Computed values

BaCu2SnTe4 (I222) by r²SCAN+rVV10 -> volume 32.5 Å³ per atom
CdC10N2H8Br2 (Cmmm) by r²SCAN+rVV10 -> volume 12.2 Å³ per atom; vs experimental value: volume 12.62 Å³/atom (293 K, diffraction)
LaRhAg (Pmma) by DFT (r2SCAN) -> volume 23.6 Å³ per atom
SnCoTcHf (F-43m, #216) by DFT (r2SCAN) -> volume 16.0 Å³ per atom
α-TeI (P-1, #2) by r²SCAN+rVV10 -> volume 39.0 Å³ per atom; vs experimental value: volume 38.50 Å³/atom (diffraction)
MgFePd4Ga2 (P4/mmm) by DFT (r2SCAN) -> volume 14.5 Å³ per atom
Si(NH3)2F4·2NH3 (Cmce, #64) by r²SCAN+rVV10 -> volume 8.5 Å³ per atom
ThAg6F12 (R-3, #148) by DFT (r2SCAN) -> volume 16.1 Å³ per atom
NpLa3O4Cl4 (P4mm, #99) by r²SCAN+U -> volume 19.4 Å³ per atom
UI4Br (P-1) by r²SCAN+rVV10 -> volume 42.0 Å³ per atom
Sr4MgRh (C2/c) by DFT (r2SCAN) -> volume 37.9 Å³ per atom
Rb4PoSe (P4/mmm) by r²SCAN+rVV10 -> volume 47.9 Å³ per atom